Calculated properties

Calculations on CdHgTe2 (P-6m2) (at 2 GPa) with PBE yield an average volume per atom of 33.5 Å3/atom.
Calculations on Ba2ZrSnO6 (P4/mmm) (+2.4% biaxial strain in the (110) plane) with SevenNet-0 (machine-learned potential) yield an average volume per atom of 15.5 Å3/atom.
With SevenNet-0 (machine-learned potential), we obtain for Sc5In2N7 (C2/m, No. 12) (-1.6% biaxial strain in the (010) plane) an average volume per atom of 11.6 Å3/atom.
Calculations on CdIn2GeO6 (P-6m2, No. 187) with LDA yield an average volume per atom of 12.7 Å3/atom.
With r2SCAN+D3(BJ), we obtain for HgZnSe2 (P-3m1, No. 164) an average volume per atom of 25.7 Å3/atom.
With PET-MAD-S 1.6 (machine-learned potential), we obtain for Cd2AlIn3O8 (R-3m, No. 166) (+2.4% biaxial strain in the (0001) plane) an average volume per atom of 13.3 Å3/atom.
Measurements on CaSnO3 (Pm-3m) find a volume of 12.28 Å³/atom (diffraction). With PBE, we obtain for cubic perovskite CaSnO3 (Pm-3m, No. 221) an average volume per atom of 13.4 Å3/atom.
With LDA, we obtain for CrCoCl6 (R3, No. 146) an average volume per atom of 18.5 Å3/atom.
With MEAM (force field), we obtain for L10 CoNi an average volume per atom of 11.0 Å3/atom.
With MS2, we obtain for Mg5CdO6 (C2/m) (+1.5% biaxial strain in the (001) plane) an average volume per atom of 10.2 Å3/atom.
With PBEsol, we obtain for InAl4P2As3 (R3m) an average volume per atom of 22.9 Å3/atom.
With r2SCAN+D3(BJ)-ATM, we obtain for AlS (P63mc) an average volume per atom of 21.9 Å3/atom.
Calculations on InGaPSb (Cm, No. 8) (-0.8% uniaxial strain along [001]) with PBEsol yield an average volume per atom of 26.7 Å3/atom.
Calculations on SnSiO4 (P2, No. 3) with rigid-ion Morse (force field) yield an average volume per atom of 14.8 Å3/atom.
Calculations on Si8CGe7 (Amm2, No. 38) (-2% uniaxial strain along [100]) with PBEsol yield an average volume per atom of 19.5 Å3/atom.
With PBE, we obtain for TiTaC2 (P63mc, No. 186) an average volume per atom of 12.4 Å3/atom.
Calculations on SnSi3 (P3m1, No. 156) (+1.6% biaxial strain in the (0001) plane) with PW91 yield an average volume per atom of 25.0 Å3/atom.
Calculations on CaPd2Ge2 (I4/mmm, No. 139) with LDA yield an average volume per atom of 18.0 Å3/atom.
Experimentally, Al2O3 (R-3c) has a volume of 8.50 Å³/atom (diffraction). Calculations on Al2O3 (Pbcn, No. 60) with PET-OMat-S+D3(BJ) (machine-learned potential) yield an average volume per atom of 8.4 Å3/atom.
Calculations on WSTe (P-6m2, No. 187) with PBE+D3(BJ) yield an average volume per atom of 20.5 Å3/atom.
With rVV10, we obtain for Mn2Co4SnSb (R-3m, No. 166) an average volume per atom of 13.7 Å3/atom.
Calculations on InAlGa2N3P (Pm, No. 6) (-1% biaxial strain in the (001) plane) with PBE yield an average volume per atom of 14.4 Å3/atom.
With PET-OMat-S (machine-learned potential), we obtain for TaWMo (Fmm2, No. 42) (+3% uniaxial strain along [100]) an average volume per atom of 16.8 Å3/atom.
With revTPSS, we obtain for SnGe2Si5 (P3m1, No. 156) (+0.8% biaxial strain in the (0001) plane) an average volume per atom of 22.1 Å3/atom.